Computed values

formula  space group  functional  volume per atom [Å^3/atom]  experimental value
CuPdSe2  P-1  r2SCAN  20.9  -
BaAuZn2Ga  I4mm  r2SCAN  22.2  -
La2Ni4IrSn3  P-4m2  r2SCAN  19.5  -
Mg5Ga  Cmmm  r2SCAN  21.0  -
Na5BaBr7  Cmcm  r2SCAN+rVV10  28.0  -
Ca2NiAu  Amm2  r2SCAN  23.5  -
Sc2FeGeC  P4/mmm  r2SCAN  15.5  -
KAuCl4  P2_1/c  r2SCAN+rVV10  26.9  volume 27.61 Å³/atom (diffraction)